orthorhombic Hf2Mo2N [No. 47] by r2SCAN meta-GGA → average volume per atom 15 Å³/atom
cubic Pd3Bi [No. 221] by r²SCAN+rVV10 → average volume per atom 17 Å³/atom
triclinic Sn2VO3(BO3) [No. 2] by r²SCAN+rVV10 → average volume per atom 12 Å³/atom
monoclinic Rb12GaGe4VS18 [No. 8] by r²SCAN+rVV10 → average volume per atom 30 Å³/atom
tetragonal WFeSi2 [No. 129] by r2SCAN meta-GGA → average volume per atom 13 Å³/atom
orthorhombic Sr2TiSiO6 [No. 19] by r²SCAN+rVV10 → average volume per atom 13 Å³/atom
Sc2ZrO5 [P-1] by r2SCAN meta-GGA → average volume per atom 12 Å³/atom
cubic Fe2CoBe [No. 216] by r2SCAN meta-GGA → average volume per atom 10 Å³/atom
tetragonal MnCo3Ga8 [No. 123] by r2SCAN meta-GGA → average volume per atom 15 Å³/atom
BaSnSb2S6 [P21/m] by r2SCAN meta-GGA → average volume per atom 26 Å³/atom
orthorhombic CuPdO2 [No. 53] by r²SCAN+U → average volume per atom 12 Å³/atom
cubic CsAu [No. 198] by r2SCAN meta-GGA → average volume per atom 41 Å³/atom; vs experiment: CsAu (Pm-3m): volume 38.71 Å³/atom (diffraction)
orthorhombic SrW5Ge3 [No. 51] by r2SCAN meta-GGA → average volume per atom 19 Å³/atom
monoclinic SrP3 [No. 12] by r2SCAN meta-GGA → average volume per atom 22 Å³/atom
Nb4V12BeSiB8 [P4/mcc] by r2SCAN meta-GGA → average volume per atom 11 Å³/atom
ScIr5SnB3 [Pmc21] by r2SCAN meta-GGA → average volume per atom 13 Å³/atom